According to HISS, Br2 Ca4 P1 Sb1 (P2/m) has a computed direct gap E_g,dir of 1.809 eV.

At the ωB97X level, Ge1 Si2 (P-3m1) shows a computed direct gap E_g,dir of 6.161 eV.

According to PBEsol0, As1 Ga1 S1 Si1 (P3m1) has a computed direct gap E_g,dir of 2.691 eV.

At the v2-sregTM level, Mg2Zn2SSe3 (P3m1) (+2% uniaxial strain along [11-20]) shows a computed direct gap E_g,dir of 1.854 eV.

At the r²SCAN level, Ca1 Mo1 O4 (Cmcm) shows a computed direct gap E_g,dir of 4.201 eV. Experimentally, Ca1 Mo1 O4 (tetragonal scheelite, I41/a) has a band gap of 4.5 eV (single crystal, optical absorption).

According to PBE0, Li2ZnCl2Br2 (Cmmm) has a computed direct gap E_g,dir of 5.319 eV.

According to PBEsol, Au1 In1 S2 (R-3m) has a computed direct gap E_g,dir of 0.985 eV.

At the DD-r²SCANH level, Ra1 Se2 Sr1 (R-3m) shows a computed direct gap E_g,dir of 4.050 eV.

At the LDA level, Al2 As1 P1 (P-4m2) (-2% (110) biaxial strain) shows a computed direct gap E_g,dir of 1.200 eV.

At the PBEsol level, Al2 C1 S1 (I-42d) shows a computed direct gap E_g,dir of 1.560 eV.

According to HSE06, C1 Ge3 Si6 (Cm) (uniaxial [001] strain of -3%) has a computed direct gap E_g,dir of 0.896 eV, an E(ε) − E(0) of 11.40 meV/atom and a uniaxial stress (tension positive) of -6.497 GPa.

At the HSE06 level, O2 Ti1 (I4/mmm) shows a computed direct gap E_g,dir of 5.028 eV. As measured, O2 Ti1 (anatase, I41/amd) has a smallest direct gap of 3.5 eV.

At the r²SCAN+D3(BJ) level, O4 Sn1 Sr2 (Cmce) shows a computed direct gap E_g,dir of 3.846 eV. When it is measured, the optical gap is 4.6 eV (roughly, at an unstated temperature, by optical absorption).

At the PBE0 level, In1 S3 Sb1 (Cmc2₁) (uniaxial [010] strain of +2.4%) shows a computed direct gap E_g,dir of 2.358 eV.

According to HSE06, Mg6 S5 Se1 (P-62m) has a computed direct gap E_g,dir of 4.231 eV.

At the HSE06 level, Cd2 Mg1 S2 Se1 (I-4m2) shows a computed direct gap E_g,dir of 2.383 eV.

At the DD-r²SCANH level, K3 Lu1 O8 V2 (P-3m1) shows a computed direct gap E_g,dir of 6.725 eV.

At the PBEsol level, Sc2 Se2 Te1 (Immm) (+1% (100) biaxial strain) shows a computed direct gap E_g,dir of 1.103 eV.

According to DD-r²SCANH, Mo1 O8 V2 (Cmm2) has a computed direct gap E_g,dir of 3.076 eV.

According to optB88-vdW, Na2ThBr6 (P-31m) has a computed direct gap E_g,dir of 3.892 eV.

At the r²SCAN50 level, O1 Se3 Te1 (P1) shows a computed direct gap E_g,dir of 4.643 eV.

At the HSEsol level, Li2GaScO4 (I-4) (on the lattice of Li2GaAlO4) shows a computed direct gap E_g,dir of 6.583 eV.

At the vdW-DF2 level, Ag1 Cd1 H6 Ir1 (F-43m) shows a computed direct gap E_g,dir of 2.741 eV.

At the v2-sregTM level, Cd1 S5 Zn4 (R3m) (+5.4% shear deformation between [0001] and [11-20]) shows a computed direct gap E_g,dir of 1.771 eV. When Cd1 S5 Zn4 (alloy, F-43m) is measured, the band gap is 3.25 eV (film, 190 nm, optical absorption).

At the M05 level, Bi2 Pb1 S4 (R-3m) (using the CaBi₂S₄ cell parameters) shows a computed direct gap E_g,dir of 2.150 eV.

According to revPBE0, Mg3 N2 (P6₃/mmc) (+2% (0001) biaxial strain) has a computed direct gap E_g,dir of 3.102 eV. In the lab, unstrained Mg3 N2 (Ia-3) shows a band gap of 2.8 eV.

At the PBEsol level, Ag1 Ca1 La1 Se1 Te2 (Cmcm) shows a computed direct gap E_g,dir of 1.038 eV.

According to HSE06, PdGeS4 (P2/m) has a computed direct gap E_g,dir of 1.511 eV and a direction-averaged hole mass m_h (harmonic mean) of 1.068 m₀.

At the r²SCAN+D3(BJ) level, Ag2 As1 Li1 Se4 (I-4) shows a computed direct gap E_g,dir of 0.747 eV.

At the r²SCAN level, MgCuGaSe3 (Cm) shows a computed direct gap E_g,dir of 0.591 eV.

At the r²SCAN level, Mg1 Pb2 Se4 Sn1 (C2/m) shows a computed direct gap E_g,dir of 0.837 eV.

At the r²SCANh level, orthorhombic GeS (uniaxial [001] strain of -0.8%) shows a computed direct gap E_g,dir of 1.821 eV. Experimentally, unstrained GeS (Pnma) has a smallest direct gap of 1.6 eV (single crystal, room-temperature absorption).